Q: What does DFT-PBE give for TiTaO4 (space group Cmmm)?
A: The cell parameter a is 6.678 Å, the b-axis length is 6.814 Å, the length of lattice vector c is 3.022 Å, the ρ is 7.072 g cm⁻³, the mean NN distance is 2.018 Å and the Ta–neighbour distance averaged over the 6 closest atoms is 2.025 Å.

Q: What does DFT-PBE give for In substituting for Al (site 1 of 2) in Ga3AlSb4 (space group Pm) (1 in 4)?
A: The cell parameter a is 10.51 Å, the b-axis length is 4.404 Å, the length of lattice vector c is 10.50 Å, the mean dopant–neighbour distance over the 4 closest atoms is 2.822 Å and the relative change in volume per atom is 1.258 %.

Q: What does DFT-PBE give for monoclinic In2GeSiO7 (space group #8)?
A: The cell parameter a is 6.721 Å, the b-axis length is 8.863 Å and the length of lattice vector c is 4.889 Å.

Q: What does DFT-PBEsol give for substitutional carbon on the nitrogen site in hexagonal TiN (space group #194) (sublattice concentration 1/18)?
A: The cell parameter a is 2.918 Å, the length of lattice vector c is 5.067 Å, the mean dopant–neighbour distance over the 6 closest atoms is 2.105 Å and the relative change in volume per atom is 0.413 %.

Q: What does DFT-r2SCAN give for trigonal Sn7Si (space group #156)?
A: The cell parameter a is 4.540 Å and the length of lattice vector c is 14.90 Å.

Q: What does DFT-PBE give for monoclinic GaAlO3 (space group #8)?
A: The cell parameter a is 12.17 Å, the b-axis length is 3.008 Å, the length of lattice vector c is 5.789 Å, the ρ is 4.671 g cm⁻³, the mean NN distance is 1.842 Å and the lattice angle β of the conventional cell is 103.9 degrees.

Q: What does DFT-PBEsol give for substitutional arsenic on the silicon site (next to 4 Si) in orthorhombic GeSi5 (space group #44) (20% As doping)?
A: The cell parameter a is 3.927 Å, the b-axis length is 11.64 Å, the length of lattice vector c is 5.471 Å, the mean dopant–neighbour distance over the 4 closest atoms is 2.420 Å and the relative change in volume per atom is 1.429 %.

As measured, Fe (Fm-3m) has a = 3.656 Å (fcc, high-temperature phase) and a density of 7.65 g/cm³ (γ, fcc, high-temperature phase).
Q: What does DFT-PBE give for austenite (Fe)?
A: The cell parameter a is 3.479 Å, the ρ is 8.809 g cm⁻³, the mean NN distance is 2.460 Å and the smallest interatomic separation is 2.460 Å.

Q: What does DFT-PBE give for substitutional lead on the gallium site in rhombohedral GaAl3Sb4 (space group #160) (sublattice concentration 1/4)?
A: The cell parameter a is 4.444 Å, the length of lattice vector c is 43.45 Å, the mean dopant–neighbour distance over the 4 closest atoms is 2.942 Å and the relative change in volume per atom is 2.549 %.

Task: estimate the DFT-PBEsol result for rhombohedral K4ZnPAs (space group #160).
Answer: cell parameter a 5.615 Å, length of lattice vector c 26.27 Å, ρ 2.276 g cm⁻³, mean NN distance 2.840 Å and smallest interatomic separation 2.195 Å

In the lab, Sr3CdIrO6 (R-3c) shows a = 9.657 Å (powder).
Q: What does DFT (LDA) give for rhombohedral Sr3CdIrO6 (space group #167)?
A: The cell parameter a is 9.409 Å and the length of lattice vector c is 11.58 Å.

Q: What does DFT-r2SCAN give for substitutional zinc on the gallium site (site 2 of 4) in orthorhombic Ca3Ga8 (space group #71) (6.25% Zn doping)?
A: The cell parameter a is 4.282 Å, the b-axis length is 4.250 Å, the length of lattice vector c is 25.62 Å, the mean dopant–neighbour distance over the 3 closest atoms is 2.446 Å and the relative change in volume per atom is -0.198 %.

Task: estimate the DFT-PBE result for C substituting for N (site 3 of 3) in HfZr3N4 (space group Pmmm) (1 in 16).
Answer: cell parameter a 3.242 Å, b-axis length 4.586 Å, length of lattice vector c 6.501 Å, mean dopant–neighbour distance over the 6 closest atoms 2.277 Å and relative change in volume per atom 0.482 %

Task: estimate the DFT-PBE result for trigonal NbWCN (space group #156).
Answer: cell parameter a 2.963 Å and length of lattice vector c 5.573 Å

Q: What does DFT-PBE give for trigonal CdZnSSe (space group #156)?
A: The cell parameter a is 4.109 Å and the length of lattice vector c is 13.58 Å.

Q: What does DFT-PBEsol give for Si substituting for Al in RbKAl2F8 (space group Cmmm) (1 in 4)?
A: The cell parameter a is 7.298 Å, the b-axis length is 7.300 Å, the length of lattice vector c is 6.304 Å, the mean dopant–neighbour distance over the 6 closest atoms is 1.762 Å and the relative change in volume per atom is 3.829 %.